CoSn2I6 (C2/m) (on the lattice of CoPb2I6) was studied in HSE06 hybrid DFT, where its calculated band gap equals 1.80 eV.
Within r2SCAN meta-GGA, baddeleyite-type TaNO (+0.8% biaxial strain in the (010) plane) is found to have a strain energy of 2.271 meV/atom and a mean in-plane stress (negative in compression) of 4.184 GPa.
Within rVV10, rhombohedral Zn₃InAlS₆ (R3m, #160) (on the lattice of Zn3GaAlS6) (remark: without LO-TO splitting) is found to have an ω_max(Γ) of 415 cm⁻¹.
Within SCAN+rVV10, CaRhPtO6 (P312) is found to have a net spin moment of 0.33 μB/atom.
Within r2SCAN meta-GGA, CaSnS2 (P4/mmm) (-3% biaxial strain in the (001) plane) is found to have a perpendicular strain ε⊥ along the (001) normal of 0.920 %.
monoclinic InAlSe₂Te (Cm, #8) was studied in r2SCAN+D3(BJ) (remark: without LO-TO splitting), where its ω_max(Γ) equals 322 cm⁻¹.
Ir2Cu2Rh (C2/m) was studied in DFT (PBEsol) (remark: doubtful: it relaxed to a cell whose proportions differ from the given one's by over 8%), where its K0 equals 268 GPa.
TaSnSSe3 (P3m1) was studied in rVV10, where its formation energy equals -0.43 eV per atom.
tetragonal Y₃Cu₂Ag (P4/mmm, #123) was studied in DFT (PBEsol), where its DOS near EF (about ±0.2 eV) equals 0.580 states/eV per atom, its directionally averaged bare plasma frequency equals 4.710 eV, its ωp (basal plane) equals 4.847 eV, its Drude plasma frequency for light polarized along c equals 4.425 eV, its (ρλ)_avg over directions equals 12.71 10⁻¹⁶ Ω m² and its ab-plane ρ × λ equals 11.85 10⁻¹⁶ Ω m².
Within r2SCAN meta-GGA, monoclinic TlCu₃O₂ (P2, #3) (at 20 GPa) (remark: doubtful: two programs disagree under PBEsol) is found to have a shortest bond length from Tl to its first coordination sphere of 2.665 angstrom and a longest Tl bond length in the first coordination shell of 2.704 angstrom.
Mo5Pt (Cmmm) (on the lattice of V5Pt) was studied in r2SCAN meta-GGA, where its lowest zone-centre optic mode frequency (negative when imaginary) equals -83.36 cm⁻¹.
orthorhombic ordered BaSn₀.₅Ge₀.₅ (Amm2, #38) was studied in MACE-MPA-0 (machine-learned potential), where its lowest zone-centre optic mode frequency (negative when imaginary) equals 55.28 cm⁻¹.
Within HSE06 hybrid DFT, FeIn (P6/mmm) is found to have a calculated band gap of 0.00 eV.
Within mBEEF, MgCd3S4 (R3m) is found to have an average volume per atom of 25.0 Å³ per atom.
orthorhombic Mg₂Zn₃S₂Te₃ (Imm2, #44) was studied in evGW0@r2SCAN, where its calculated band gap equals 2.46 eV.
Sr2Ag6AlGa3 (P-6m2) was studied in DFT (PBEsol) (remark: doubtful), where its DOS near EF (about ±0.4 eV) equals 0.432 states/eV per atom.
cubic Cs₃SeO₄H (P4̄3m, #215) (on the lattice of Cs3SO4H) was studied in B1WC, where its calculated band gap equals 2.95 eV.
Sn5Ge4Si3 (P3m1) was studied in r2SCAN+rVV10 (remark: doubtful: it includes the strain energy of another functional's geometry), where its formation energy equals 0.14 eV per atom.
Within r2SCAN meta-GGA, tetragonal TiGa₂Al (I4̄m2, #119) is found to have an average volume per atom of 15.5 Å³ per atom.
monoclinic Sb₂SO₆ (C2/c, #15) (-0.75% biaxial strain in the (010) plane) was studied in DFT (PBEsol), where its average volume per atom equals 13.3 Å³ per atom.
rhombohedral HfZrAsN (R3m, #160) was studied in r2SCAN+SOC, where its calculated band gap equals 0.00 eV.
Within HSE06 hybrid DFT, cubic Na₂Rh (Fm3̄m, #225) (remark: doubtful: the run may have ended in a false, metastable or unconverged electronic or spin state) is found to have a calculated band gap of 0.00 eV.
Within r2SCAN meta-GGA, ZrRh2 (P63/mmc) (on the lattice of NbRh2) is found to have an average nearest-neighbor distance ⟨dNN⟩ of 2.596 angstrom and an average distance from the Zr site to its 11 nearest neighbors of 2.755 angstrom.
Within PET-OMAD-S (machine-learned potential), 4H-silver (+1% biaxial strain in the (0001) plane) is found to have an average volume per atom of 16.8 Å³ per atom. As measured, unstrained Ag (P63/mmc) has a volume of 18.04 Å³/atom (diffraction).